Calculated properties

| formula | symmetry | experiment | theory | volume [Å³ per atom] |
|---|---|---|---|---|
| monoclinic Te2GeO6 | P2_1/c | volume = 14.81 Å³/atom (293 K, diffraction) | SevenNet-0 (machine-learned potential) | 16 |
| L10 AuAg | - | - | PET-MAD-S 1.6 (machine-learned potential) | 18 |
| orthorhombic ordered SnS0.5Se0.5 | Pmc2_1 | - | rev-vdW-DF2 | 26 |
| wurtzite CdTe | P6_3mc | CdTe (F-43m): volume = 34.01 Å³/atom (diffraction) | DFT (r2SCAN) | 35 |